Simulation summary

When NiAg6Zn (No. 123) is calculated with PBEsol+DMFT, the maximum PM-phase persistent d-shell moment is 0.461 Bohr magnetons, the maximum equal-time d-shell moment is 0.983 Bohr magnetons and the m*/m_band is 1.966.
When B substituting for O in Y2Sc6O (Fm-3m) (1 in 4) is calculated with r2SCAN, the substitutional energy is 5.15 eV.
When Y substituting for In (6-fold site) in Ni2In3 (No. 164) (16.7% Y) is calculated with r2SCAN, the mean density of states in a window of roughly ±0.4 eV centred on E_F is 0.384 states/eV per atom.
We ran BEEF-vdW on the (110) surface of SrPt2In2 (C2/m) (12.1 Å film) (remark: doubtful: it includes the strain energy of another functional's geometry) and found that its surface energy per unit area is 0.79 J/m².
When a sheet of CoO2 (cobalt dioxide) (No. 166) (4 layers) is calculated with LDA, the mean density of states in a window of roughly ±0.2 eV centred on E_F is 0.876 states/eV per atom, the electron spin polarization in an energy window around E_F is -46.86 % and the largest on-site spin moment is 0.634 Bohr magnetons.
As measured, Al7As4Sb3 (alloy, F-43m) has a band gap of 1.64 eV (film, photocurrent spectrum). When a neutral Al antisite on the As site (site 2 of 2) in Al7As4Sb3 (No. 44) (28-atom cell) is calculated with HSE06, the calculated maximum gap around the Fermi energy is 0.699 eV and the calculated energy gap between occupied and unoccupied states is 0.000 eV.
When a neutral Cu interstitial in Cd3HgZn2Te6 (No. 156) (36-atom cell) is calculated with PBEsol (remark: doubtful), the calculated maximum gap around the Fermi energy is 0.217 eV.
We ran HSE06 on Hf substituting for La in LaRuFeP2 (No. 119) (1 in 5) and found that its substitutional energy is 1.70 eV.
We ran PBEsol on ordered Ta0.8Nb0.2Ir(101) surface (No. 123) (11.3 Å film) and found that its surface energy per unit area is 3.17 J/m².
When a neutral N vacancy (next to 3 Ti, 2 V and 1 Zr) in ZrTi4VN6 (No. 1) (36-atom cell, from the pure elements) is calculated with r2SCAN, the ΔE_f is 2.68 eV.
We ran r2SCAN on a neutral N vacancy (next to 3 Ti and 3 Zr) in ordered Zr0.5Ti0.5N (No. 164) (32-atom cell) and found that its mean density of states in a window of roughly ±0.4 eV centred on E_F is 0.376 states/eV per atom.
We ran PBEsol on a neutral Pt antisite on the Mn site in MnPt4Pd3 (No. 139) (32-atom cell, from the pure elements) and found that its ΔE_f is 1.17 eV.
When Ge substituting for As (site 3 of 5) in ordered MoP0.75As1.25 (No. 8) (1 in 15) is calculated with rev-vdW-DF2, the mean density of states in a window of roughly ±0.4 eV centred on E_F is 0.347 states/eV per atom.
When Zr4GaN2S (No. 187) is calculated with r2SCAN-L, the mean density of states in a window of roughly ±0.4 eV centred on E_F is 0.412 states/eV per atom.
When GaAl2Sb3(010) surface (No. 9) (6.5 Å film) is calculated with HSE06, the ionization potential (IP) is 5.24 eV.
When a (010) film of NiAgSe3 (about 12 Å thick (on the ordered crystal's own axes), with S for the outermost Se) is calculated with r2SCAN, the mean density of states in a window of roughly ±0.2 eV centred on E_F is 0.446 states/eV per atom, the electron spin polarization in an energy window around E_F is 2.90 % and the largest on-site spin moment is 1.085 Bohr magnetons.
We ran r2SCAN on NbAu2(001) surface (No. 139) (12.1 Å film) and found that its mean nearest-neighbour distance is 2.855 angstrom, its film thickness measured between the outermost atomic centers is 10.10 angstrom and its minimum nearest-neighbour distance is 2.849 angstrom.
We ran r2SCAN+rVV10 on a neutral S vacancy (site 3 of 3) in ordered PbS0.6Se0.2Te0.2 (No. 44) (30-atom cell, from the pure elements) and found that its ΔE_f is 2.68 eV.
We ran HSEsol on La5Cu4Zn(110) surface (No. 123) (10.2 Å film) and found that its calculated bandgap is 0.00 eV.
When Hf substituting for vanadium (8-fold site) in V3Ru5 (No. 55) (1 in 12) is calculated with MACE-MPA-0 (machine-learned potential), the substitutional energy is 0.12 eV.
When ordered YSc0.75In0.25N2 (No. 160) is calculated with r2SCAN, the calculated maximum gap around the Fermi energy is 0.723 eV and the calculated energy gap between occupied and unoccupied states is 0.723 eV.
We ran PBEsol on a (001) film of Ni4ZnO5 (about 7 Å thick ({110} on the underlying cubic axes), with Co for the outermost Ni) and found that its mean nearest-neighbour distance is 1.998 angstrom, its thickness d from the bottommost to the topmost atom is 5.725 angstrom and its d_NN between a substituted site and the rest of the film is 2.005 angstrom.
When ordered Hf0.2Zr0.4Ti0.4N(110) surface (No. 107) (4.4 Å film) is calculated with r2SCAN, the WF is 2.56 eV.
We ran SevenNet-0 (machine-learned potential) on BaHgAsF(100) surface (No. 129) (8.9 Å film) and found that its surface energy per unit area is 0.31 J/m².